Ge2SiC (P-4m2) | PET-OMat-S (machine-learned potential) | volume 16.8 Å³ per atom
gallium (Cmce) | r2SCAN meta-GGA (remark: without LO-TO splitting) | highest zone-center phonon frequency 241 cm⁻¹ [experiment: highest zone-centre phonon = 246 cm⁻¹ (Raman scattering)]
MgCdBeS3 (P3m1) | GGA-PBEsol | bulk modulus 66 GPa
aluminum antimonide (F-43m), external pressure of 2 GPa | HSEsol | calculated smallest direct gap 2.605 eV [experiment: AlSb (F-43m) at ambient pressure: smallest direct gap = 2.3 eV]
zinc-blende AlP (F-43m), -1% uniaxial strain along [111] | GFN1-xTB (tight binding) | energy relative to the unstrained cell 0.769 meV/atom | uniaxial stress, positive in tension -1.181 GPa
rock-salt YSe (Fm-3m) | PET-OMAD-S (machine-learned potential) | shear modulus (Hill average) 24.12 GPa | Young's modulus (Hill average) 65.51 GPa | elastic constant C11 201.4 GPa | elastic constant C12 14.75 GPa | elastic constant C44 4.93 GPa | highest zone-centre vibration of the computed cell 209.5 cm⁻¹
nickeline (nickel arsenide) (P6_3/mmc), -1% (11-20) biaxial strain | GGA-PBE | density of states within about 0.2 eV of the Fermi level 0.590 states/eV per atom | mean Fermi velocity 5.624 10⁵ m/s | energy relative to the unstrained cell 1.743 meV/atom | mean in-plane stress, positive in tension -1.889 GPa
tetragonal magnesium fluoride, under uniaxial strain of -1% in the [001] direction | HSE06 hybrid DFT | calculated band gap 9.38 eV [experiment: unstrained MgF2 (P42/mnm): band gap = 12.4 eV (reflectance)]
sodium oxide (Fm-3m) | DFT-LDA | volume 13.2 Å³ per atom [experiment: volume = 14.25 Å³/atom (diffraction)]
MoSi3C4 (P3m1) | GFN1-xTB (tight binding) | lowest optical phonon at the zone centre (negative if imaginary) 102.6 cm⁻¹
TiHfCN (P3m1) | r2SCAN meta-GGA | bulk modulus 253 GPa
cubic K3Bi (Fm-3m) | GGA-PBEsol (remark: without LO-TO splitting) | highest zone-center phonon frequency 112 cm⁻¹
diamond cubic tin, +1.5% (001) biaxial strain | GGA-PBEsol | density of states within about 0.2 eV of the Fermi level 0.082 states/eV per atom | energy relative to the unstrained cell 2.745 meV/atom | mean in-plane stress, positive in tension 0.835 GPa
B1 sodium fluoride, -3% strain along [110], no Poisson relaxation | GGA-PBE | hole mass (harmonic mean over directions) 2.406 m_e | energy relative to the unstrained cell 2.921 meV/atom | uniaxial stress, positive in tension -2.723 GPa
LaPt5 (P6/mmm), at the lattice parameters of LaZn5 | GGA-PBEsol | density of states within about 0.2 eV of the Fermi level 0.725 states/eV per atom | Drude plasma energy (mean over directions) 5.205 eV | Drude plasma energy (in the basal plane) 4.350 eV | Drude plasma energy (along c) 6.590 eV | resistivity times mean free path, ρλ (mean over directions) 9.710 10⁻¹⁶ Ω m² | resistivity times mean free path, ρλ (in the basal plane) 13.37 10⁻¹⁶ Ω m²
CuAu-I ordered In0.5Ga0.5As | GGA-PBE | volume 26.6 Å³ per atom
K4HI3 (Pm-3m) | GGA-PBEsol | calculated band gap 2.97 eV
InB3N4 (P-43m), +1.5% biaxial strain in the (001) plane | HSE06@PBE | calculated smallest direct gap 4.394 eV
HfSiC2 (P-4m2) | vdW-DF-cx | bulk modulus 175 GPa
CaC2-I (I4/mmm), at 5 GPa | RPBE | calculated band gap 1.27 eV
TaGa3 (I4/mmm) | PET-OMAD-S (machine-learned potential) | volume 15.4 Å³ per atom [experiment: volume = 16.05 Å³/atom (diffraction)]
BPSe4 (I-4) | r2SCAN meta-GGA | hole mass (harmonic mean over directions) 0.434 m_e
VCd3 (I4/mmm) | r2SCAN meta-GGA | calculated band gap 0.00 eV
2H-copper indium oxide (P6_3/mmc) | GGA-PBEsol | volume 13.5 Å³ per atom [experiment: CuInO2 (R-3m): volume = 13.60 Å³/atom (diffraction)]